First-principles data

Task: estimate the PBE+D3(BJ) result for VNb3S4Se4 (P-3m1).
Answer: D(E) averaged from about 0.4 eV below to about 0.4 eV above E_F 0.546 states/eV per atom, spin polarisation in the vicinity of the Fermi level 3.40 % and maximum atom-resolved spin moment 0.684 Bohr magnetons

Q: What does MACE-MPA-0+D3(BJ) (machine-learned potential) give for Mo2S3Se (P3m1) (+1% uniaxial strain along [1-100], other dimensions held)?
A: The total energy per atom referenced to zero strain is 1.513 meV/atom and the stress along the uniaxial loading direction (positive for tension) is 2.626 GPa.

Task: estimate the MACE-MPA-0 (machine-learned potential) result for Sr2ZrRuO6 (I4/m).
Answer: volume 13 Å³ per atom

Task: estimate the PBEsol result for ZnSO₄ (zinc sulfate) (Pnma) (+1.6% [010] uniaxial strain, lateral dimensions fixed).
Answer: total energy per atom referenced to zero strain 0.582 meV/atom and stress along the uniaxial loading direction (positive for tension) 1.573 GPa

Task: estimate the PET-MAD-S 1.6 (machine-learned potential) result for an isolated sheet of C (carbon) (uniaxial strain ε_yy = +2%, y in-plane and ⊥ shortest lattice vector).
Answer: lowest optical phonon frequency at Γ (imaginary shown as negative) 812.3 1/cm

Task: estimate the PBE result for SiO₂ (silica) (P6₃22).
Answer: cell parameter a 5.113 angstrom, c-axis length 8.629 angstrom, volumetric mass density 2.043 g/cm³ and average nearest-neighbor distance 1.620 angstrom
In the lab, SiO2 (P6322) shows a = 5.05, c = 8.26 Å (LHP tridymite, high-temperature phase, listed with 400 C). In the lab, SiO2 (phase not stated) shows a density of 2.6 g/cm³ (not fused silica).

Task: estimate the SevenNet-0 (machine-learned potential) result for Ruddlesden-Popper strontium orthotitanate (I4/mmm).
Answer: volume 14 Å³ per atom
In the lab, it shows a volume of 13.58 Å³/atom (diffraction).

Task: estimate the PBE+D3(BJ) result for ReSSe (P6₃mc) (at 3 gigapascals).
Answer: theoretical bandgap 0.0 eV
Experimentally, ReSSe (alloy, P-1) at ambient pressure has an optical gap of 1.39 eV (exciton peak in optical absorption).

Task: estimate the HSE06 result for γ-copper(I) iodide (F4̄3m).
Answer: theoretical smallest direct gap 2.642 eV
Measurements on it find a band gap of 3.1 eV (approximate value).

Task: estimate the PBE result for SbNbSe₄ (Cmmm).
Answer: theoretical bandgap 0.0 eV

Q: What does SCAN give for NbW₂Mo (Pm)?
A: The D(E) averaged from about 0.2 eV below to about 0.2 eV above E_F is 0.400 states/eV per atom and the Fermi-surface average of v_F is 7.912 10⁵ m/s.

Task: estimate the PET-OMat-S (machine-learned potential) result for CdZnO2 (P3m1) (-2% biaxial strain in the (0001) plane).
Answer: volume 14 Å³ per atom

Q: What does SevenNet-l3i5+D3(BJ) (machine-learned potential) give for InGa₃Se₃S (P3m1) (remark: without LO-TO splitting)?
A: The highest phonon wavenumber at q = 0 (without LO–TO splitting) is 296 1/cm.

Q: What does PBEsol give for Sr₂RuNbO₆ (I4/m) (-1% equibiaxial strain in (001))?
A: The volume is 12 Å³ per atom.

Task: estimate the SevenNet-0+D3(BJ) (machine-learned potential) result for ScIn₃O₆ (P3̄m1) ([112̄0] axis strained uniaxially by +0.8%).
Answer: volume 13 Å³ per atom

Task: estimate the PBE+D3(BJ) result for WMoSe4 (P-6m2) (+2.4% biaxial strain in the (0001) plane).
Answer: strain along the (0001) plane normal -0.915 %

Q: What does LDA give for Ge₄S₂SeTe (Pm) (+2% equibiaxial strain in (001))?
A: The theoretical smallest direct gap is 0.373 eV.

Q: What does r²SCAN give for Ba2OsGaO6 (Fm-3m) (on the lattice of Sr2OsGaO6)?
A: The maximum atom-resolved spin moment is 1.308 Bohr magnetons.

Q: What does PET-OMat-S (machine-learned potential) give for Hf₂N₂S (P6₃/mmc) (-3% equibiaxial strain in (0001))?
A: The total energy per atom referenced to zero strain is 33.90 meV/atom and the mean in-plane stress (negative in compression) is -13.10 GPa.

Task: estimate the PBEsol result for Sr₂HfTiO₆ (P4/mmm) (+2% biaxial strain in (001), no Poisson relaxation).
Answer: average nearest-neighbor distance 2.166 angstrom, minimum distance from O to its nearest neighbors 1.983 angstrom and longest O–neighbour distance in the first coordination sphere 2.085 angstrom

Task: estimate the r²SCAN result for HfTiNb₂N₄ (P2/m) (+1.5% biaxial strain in (001), no Poisson relaxation).
Answer: average nearest-neighbor distance 2.195 angstrom, minimum distance from Hf to its nearest neighbors 2.203 angstrom and longest Hf–neighbour distance in the first coordination sphere 2.207 angstrom

Task: estimate the PBE result for ScCd₄ (I4/m) (remark: doubtful: it includes the strain energy of another functional's geometry).
Answer: E_form -0.1 eV atom⁻¹

Task: estimate the PBE result for SnSi₂C₃ (Imm2).
Answer: D(E) averaged from about 0.2 eV below to about 0.2 eV above E_F 0.254 states/eV per atom

Q: What does MACE-MPA-0+D3(BJ) (machine-learned potential) give for ZnSnO3 (C2/m) (+1.2% uniaxial strain along [010])?
A: The total energy per atom referenced to zero strain is 1.091 meV/atom and the stress along the uniaxial loading direction (positive for tension) is 2.333 GPa.